Simulation summary

Crystal	Space group	Theory	Volume [Å³/atom]	lab value
Ni3Sb4O6F6	I-43m	r²SCAN+U	14.0	volume 13.87 Å³/atom (293 K, diffraction)
CsRbAu2	Amm2	r²SCAN	38.2	-
half-Heusler LiMgSb	-	PBE	24.5	-
MnFeIr4	P4/mmm	r²SCAN	13.7	-
SrLa3MgAlO8	Amm2	r²SCAN	13.2	-
MnGa2	P4/mmm	r²SCAN	16.0	-
ScFe12	I4/mmm	r²SCAN	12.8	-
Ca2MoRu3B4	P2/m	r²SCAN	13.7	-
V14GaBi	F23	PBEsol	13.7	-
Nb4MoFeB2	I4/mcm	r²SCAN	13.8	-
cubic potassium hexabromostannate	Fm-3m	r²SCAN	33.5	-
Ca2Be3O5	P-421m	r²SCAN	11.2	-